Simulation summary

Formula & Symmetry & Theory & Incompressibility [GPa] & experimental value \\
\hline
α-LiUO$_{2}$(AsO$_{4}$) & - & r2SCAN+rVV10 & 46 & - \\
Y$_{9}$RhTe$_{8}$ & R$\bar{3}$ & r2SCAN+rVV10 & 57 & - \\
LiCo$_{2}$Ni & Immm & r2SCAN & 114 & - \\
RbReO$_{4}$ & Pbcn & r2SCAN+rVV10 & 21 & RbReO4 (I41/a): bulk modulus = 19.5 GPa (synchrotron powder XRD in a diamond-anvil cell) \\
Sr$_{3}$Mn$_{2}$O$_{8}$ & R$\bar{3}$m & r2SCAN & 91 & - \\
Sc6Hf2Zr & Amm2 & PBEsol & 72 & - \\
K$_{3}$WO$_{5}$ & P4/nmm & r2SCAN+U & 31 & - \\
Mn$_{3}$FeCo$_{4}$ & R$\bar{3}$m & r2SCAN & 208 & - \\
LiHf2ZrRu2Ir3Al2Si & Imm2 & r2SCAN & 204 & - \\
Ni$_{3}$Ge$_{3}$V$_{2}$O$_{12}$ & C2/m & r2SCAN+U & 191 & - \\
tetragonal Nb$_{5}$Ge$_{3}$ & - & PBEsol & 197 & - \\
MnHf$_{3}$Se$_{7}$ & P$\bar{3}$ & r2SCAN+rVV10 & 44 & - \\
VSiO$_{3}$ & R$\bar{3}$ & r2SCAN+U & 228 & - \\
Zr3WC4 & Cmmm & r2SCAN & 267 & - \\
CuMg$_{14}$CdO$_{16}$ & Pmmm & r2SCAN+U & 166 & - \\
half-Heusler NbCoGe & - & PBEsol & 198 & - \\